Simulation summary

At the r²SCAN level, Sc5Sb4Se (space group Immm) shows a calculated density of 5.348 g/cc, a mean distance to the closest neighbouring atom of 2.886 Å, a cell parameter a of 4.099 Å, a b-axis length of 5.822 Å, a cell length c of 20.58 Å and a Se-site bond length averaged over the 6 nearest neighbours of 2.865 Å. At the PBEsol level, Nb5CrN6 (space group C2/m, monoclinic) (remark: not the ground state) shows a calculated density of 8.146 g/cc, a mean distance to the closest neighbouring atom of 2.107 Å, a cell parameter a of 5.301 Å, a b-axis length of 9.148 Å, a cell length c of 5.335 Å and a cell angle beta (conventional cell) of 108.8 °. According to r²SCAN, Ta2NbSe4 (space group Pm) has a calculated density of 8.360 g/cc, a mean distance to the closest neighbouring atom of 2.605 Å, a cell parameter a of 10.12 Å, a b-axis length of 3.449 Å, a cell length c of 10.13 Å and a cell angle beta (conventional cell) of 119.9 °. According to r²SCAN, Cs2PbCl5Br (space group I4mm, tetragonal) has a calculated density of 4.020 g/cc, a mean distance to the closest neighbouring atom of 2.834 Å, a cell parameter a of 7.583 Å, a cell length c of 10.49 Å and a Pb-site bond length averaged over the 6 nearest neighbours of 2.577 Å. At the r²SCAN level, PbSb2O6 (space group Pmma, orthorhombic) shows a calculated density of 7.433 g/cc, a mean distance to the closest neighbouring atom of 2.023 Å, a cell parameter a of 10.17 Å, a b-axis length of 3.851 Å, a cell length c of 6.237 Å and a Sb-site bond length averaged over the 6 nearest neighbours of 1.970 Å. At the r²SCAN level, BaSrCu2Si2 (space group P-6m2, hexagonal) shows a calculated density of 4.743 g/cc, a mean distance to the closest neighbouring atom of 2.720 Å, a cell parameter a of 4.127 Å, a cell length c of 38.76 Å and a Cu-site bond length averaged over the 3 nearest neighbours of 2.383 Å. At the r²SCAN level, Ta4WMo3 (space group Fmmm, orthorhombic) shows a calculated density of 14.84 g/cc, a mean distance to the closest neighbouring atom of 2.786 Å, a cell parameter a of 6.444 Å, a b-axis length of 9.119 Å and a cell length c of 18.21 Å. According to r²SCAN, WRu4Al3 (space group Cmmm, orthorhombic) has a calculated density of 10.14 g/cc, a mean distance to the closest neighbouring atom of 2.593 Å, a cell parameter a of 6.019 Å, a b-axis length of 12.08 Å, a cell length c of 6.027 Å and a W-site bond length averaged over the 8 nearest neighbours of 2.615 Å. According to PBEsol, Cd3NbAu4 (space group P4/mmm) has a calculated density of 14.15 g/cc, a mean distance to the closest neighbouring atom of 2.900 Å, a cell parameter a of 2.978 Å, a cell length c of 16.12 Å and a Cd-site bond length averaged over the 12 nearest neighbours of 2.949 Å. At the r²SCAN level, AgAuIn2Te4 (space group I-4, tetragonal) shows a calculated density of 6.446 g/cc, a mean distance to the closest neighbouring atom of 2.771 Å, a cell parameter a of 6.470 Å, a cell length c of 12.86 Å and an Au-site bond length averaged over the 4 nearest neighbours of 2.746 Å. When NaCrTe2 (P-3m1) is measured, a = 4.005 Å (powder X-ray diffraction). At the PBEsol level, NaCrTe2 (space group P-3m1, trigonal) shows a calculated density of 5.401 g/cc, a mean distance to the closest neighbouring atom of 2.844 Å, a cell parameter a of 4.014 Å, a cell length c of 7.276 Å and a Te-site bond length averaged over the 3 nearest neighbours of 2.725 Å. At the PBEsol level, CoPd7B4 (space group Amm2, orthorhombic) shows a calculated density of 10.51 g/cc, a mean distance to the closest neighbouring atom of 2.184 Å, a cell parameter a of 7.531 Å, a b-axis length of 4.713 Å, a cell length c of 7.542 Å and a Pd-site bond length averaged over the 15 nearest neighbours of 2.689 Å. At the PBEsol level, Ru7GeSi6 (space group P4/mmm, tetragonal) shows a calculated density of 8.996 g/cc, a mean distance to the closest neighbouring atom of 2.523 Å, a cell parameter a of 2.921 Å, a cell length c of 20.52 Å and a d_avg (Ru site to first-shell neighbours) of 2.591 Å. According to r²SCAN, Ni3Mg (space group I4/mmm, tetragonal) has a calculated density of 7.047 g/cc, a mean distance to the closest neighbouring atom of 2.541 Å, a cell parameter a of 3.660 Å, a cell length c of 7.052 Å and a Ni-site bond length averaged over the 12 nearest neighbours of 2.556 Å. According to r²SCAN, RuRh3Al4 (space group P4/mmm) has a calculated density of 8.158 g/cc, a mean distance to the closest neighbouring atom of 2.570 Å, a cell parameter a of 4.207 Å, a cell length c of 5.953 Å and a Rh-site bond length averaged over the 12 nearest neighbours of 2.713 Å. According to r²SCAN, Tl5HF4 (space group C2/m, monoclinic) has a calculated density of 8.657 g/cc, a mean distance to the closest neighbouring atom of 2.722 Å, a cell parameter a of 12.94 Å, a b-axis length of 3.910 Å, a cell length c of 9.582 Å and a cell angle beta (conventional cell) of 119.6 °. According to r²SCAN, KNa2PO4 (space group I-42m) has a calculated density of 2.714 g/cc, a mean distance to the closest neighbouring atom of 1.887 Å, a cell parameter a of 5.576 Å, a cell length c of 7.085 Å and a Na-site bond length averaged over the 4 nearest neighbours of 2.273 Å. At the HSE06 level, SrHfSn2O6 (space group F-43m, cubic) shows a calculated density of 7.306 g/cc, a mean distance to the closest neighbouring atom of 2.205 Å, a cell parameter a of 8.169 Å and a d_avg (Sn site to first-shell neighbours) of 2.602 Å. According to r²SCAN, SbAlO3 (space group Cm, monoclinic) has a calculated density of 5.494 g/cc, a mean distance to the closest neighbouring atom of 1.868 Å, a cell parameter a of 5.204 Å, a b-axis length of 5.162 Å, a cell length c of 4.434 Å and a cell angle beta (conventional cell) of 93.17 °. According to PBEsol, VRuPd2 (space group P4/mmm, tetragonal) has a calculated density of 11.07 g/cc, a mean distance to the closest neighbouring atom of 2.637 Å, a cell parameter a of 3.730 Å, a cell length c of 3.935 Å and a Pd-site bond length averaged over the 12 nearest neighbours of 2.686 Å. At the PBEsol level, Pt4NiGa (space group Cmmm, orthorhombic) (alternating spin-up and spin-down (001) planes) shows a calculated density of 17.97 g/cc and a mean distance to the closest neighbouring atom of 2.615 Å. According to r2SCAN+rVV10, Pd3WSSe4 (space group P3m1, trigonal) has a calculated density of 7.816 g/cc, a mean distance to the closest neighbouring atom of 2.497 Å, a cell parameter a of 3.815 Å, a cell length c of 14.35 Å and a W-site bond length averaged over the 3 nearest neighbours of 2.437 Å. At the r²SCAN level, MgGeS3 (space group Pnma, orthorhombic) shows a calculated density of 3.509 g/cc, a mean distance to the closest neighbouring atom of 2.432 Å, a cell parameter a of 6.422 Å, a b-axis length of 9.249 Å, a cell length c of 6.155 Å and a d_avg (S site to first-shell neighbours) of 2.486 Å. According to PBEsol, MoPt3 (space group P6_3/mmc, hexagonal) has a calculated density of 18.85 g/cc, a mean distance to the closest neighbouring atom of 2.697 Å, a cell parameter a of 5.502 Å, a cell length c of 4.578 Å and a Pt-site bond length averaged over the 12 nearest neighbours of 2.773 Å. According to HSE06, BaRuO4 (space group I4_1/amd, tetragonal) has a calculated density of 4.428 g/cc, a mean distance to the closest neighbouring atom of 1.918 Å, a cell parameter a of 8.009 Å, a cell length c of 7.071 Å and a Ba-site bond length averaged over the 8 nearest neighbours of 2.759 Å. According to rVV10, PbCl2F3I (space group Cmce, orthorhombic) (at 0.5 gigapascals) has a calculated density of 5.123 g/cc, a mean distance to the closest neighbouring atom of 2.339 Å and a Pb-site bond length averaged over the 3 nearest neighbours of 2.212 Å. According to r2SCAN+D3(BJ), Ta2AlSe2 (space group R-3m, rhombohedral) has a calculated density of 9.285 g/cc, a mean distance to the closest neighbouring atom of 2.596 Å, a cell parameter a of 3.236 Å, a cell length c of 32.34 Å and an Al-site bond length averaged over the 6 nearest neighbours of 2.841 Å. According to PBEsol, LaYBiO2 (space group P4/mmm, tetragonal) has a calculated density of 7.343 g/cc, a mean distance to the closest neighbouring atom of 2.522 Å, a cell parameter a of 3.926 Å, a cell length c of 13.76 Å and an Y-site bond length averaged over the 4 nearest neighbours of 2.229 Å. According to PBEsol, YLuCu2Si2 (space group P-6m2) has a calculated density of 7.085 g/cc, a mean distance to the closest neighbouring atom of 2.557 Å, a cell parameter a of 4.085 Å, a cell length c of 14.50 Å and an Y-site bond length averaged over the 12 nearest neighbours of 3.018 Å. According to HSE06, KNa2P (space group Pmmn, orthorhombic) has a calculated density of 1.719 g/cc, a mean distance to the closest neighbouring atom of 3.061 Å, a cell parameter a of 4.925 Å, a b-axis length of 6.442 Å, a cell length c of 7.067 Å and a K-site bond length averaged over the 16 nearest neighbours of 3.823 Å. According to HSE06, Hg2Cd3Te5 (space group R3m, rhombohedral) has a calculated density of 6.467 g/cc, a mean distance to the closest neighbouring atom of 2.841 Å, a cell parameter a of 4.643 Å, a cell length c of 56.79 Å and a Cd-site bond length averaged over the 4 nearest neighbours of 2.842 Å. At the r²SCAN level, YbNi2As2 (space group I4/mmm, tetragonal) (biaxially strained by -1% in the (100) plane) shows a calculated density of 9.327 g/cc, a mean distance to the closest neighbouring atom of 2.476 Å, a minimum first-shell distance around Ni of 2.320 Å, a longest Ni–neighbour distance in the first coordination sphere of 2.330 Å and an out-of-plane strain ε⊥ for the (100) orientation of 0.681 %.